[BLYP] green phase CuTm2BaO5: lattice parameter along the a axis = 12.230 Å, b-axis lattice constant = 5.705 Å, lattice parameter c = 7.277 Å [measured: a = 12.101, b = 5.628, c = 7.079 Å (diffraction, on the paper's own axes)]
[PBE0] Ba(IO3)2·H2O in C2/c, no. 15: lattice parameter along the a axis = 13.397 Å, b-axis lattice constant = 8.153 Å, lattice parameter c = 9.002 Å, lattice angle β = 131.47 deg [measured: b = 7.981 Å (single crystal, 295 K, single-crystal X-ray diffraction, on the paper's own axes)]
[r2SCAN0] bismuth iron molybdate in C2/c, no. 15: lattice parameter along the a axis = 16.870 Å, b-axis lattice constant = 11.616 Å, lattice parameter c = 5.249 Å, lattice angle β = 107.21 deg
[optB86b-vdW] spinel CoCr2O4 in Fd-3m: lattice parameter along the a axis = 8.284 Å [measured: a = 8.33 Å (spinel, powder, formed by hydrogen reduction of Co-rich spinel, X-ray diffraction)]
[PBE+U] MnPb2O4 in P-421c, no. 114: lattice parameter along the a axis = 13.107 Å, lattice parameter c = 5.232 Å [measured: a = 12.773, c = 5.142 Å (diffraction)]
[GGA-PBE] α-SnSe in Pnma: lattice parameter along the a axis = 11.790 Å, b-axis lattice constant = 4.206 Å, lattice parameter c = 4.568 Å [measured: a = 11.507, b = 4.155, c = 4.447 Å (orthorhombic GeSe-type, Pnma setting, powder diffraction, on the paper's own axes)]
[OFR2] CeCu2Si2 in I4/mmm: lattice parameter along the a axis = 4.051 Å, lattice parameter c = 9.707 Å [measured: a = 4.1, c = 9.94 Å (ThCr2Si2 type)]
[LDA] La2S3 in Pnma: lattice parameter along the a axis = 7.426 Å, b-axis lattice constant = 4.092 Å, lattice parameter c = 15.510 Å [measured: a = 7.66, b = 4.22, c = 15.95 Å (diffraction, on the paper's own axes)]